We ran PBEsol on GaV2S4 [I41/amd, no. 141] and found that its cell volume per atom is 17 Å³ per atom.
We ran vdW-DF2 on Sr2TiNbO6 [I4/m] and found that its cell volume per atom is 13 Å³ per atom.
We ran r²SCAN on GaCuNi3Ca2Si [P3m1, no. 156] and found that its cell volume per atom is 18 Å³ per atom.
We ran HSE06+D3 on AuAgS [C2/c, no. 15] and found that its cell volume per atom is 23 Å³ per atom.
We ran PET-OMat-S (machine-learned potential) on ordered HgTe0.5S0.5 [P4/mmm, no. 123] and found that its cell volume per atom is 26 Å³ per atom.
We ran rVV10 on C14H8AuSb6O2 [P-1, no. 2] (P = 3 GPa) and found that its cell volume per atom is 13 Å³ per atom.
We ran r²SCAN on TaHf2ZrSi4 [Pmmm, no. 47] and found that its cell volume per atom is 17 Å³ per atom.
When BaCuBi [P63/mmc] is calculated with WC, the cell volume per atom is 29 Å³ per atom. In the lab, it shows a volume of 30.43 Å³/atom (diffraction).
When B6As [R-3m, no. 166] is calculated with r²SCAN, the cell volume per atom is 9 Å³ per atom.
We ran r²SCAN on In2ScKBr6 [R3, no. 146] and found that its cell volume per atom is 36 Å³ per atom.
We ran r²SCAN on AlGa2InP4 [P-42m, no. 111] and found that its cell volume per atom is 22 Å³ per atom.
When LiAgHgSnS3Te [Cc] is calculated with r²SCAN, the cell volume per atom is 26 Å³ per atom.
When Cs3SeO4F [I4/mcm, no. 140] is calculated with SevenNet-0 (machine-learned potential), the cell volume per atom is 24 Å³ per atom.
We ran SevenNet-l3i5 (machine-learned potential) on Ti2OF5 [Imm2, no. 44] and found that its cell volume per atom is 15 Å³ per atom.
When kesterite-type SnZnCu2Se4 is calculated with vdW-DF2, the cell volume per atom is 26 Å³ per atom. Measurements on SnZnCu2Se4 (I-42m) find a volume of 22.93 Å³/atom (diffraction).
We ran vdW-DF3-opt2 on SiTe [C2, no. 5] ([100] axis strained uniaxially by +1%) and found that its cell volume per atom is 31 Å³ per atom.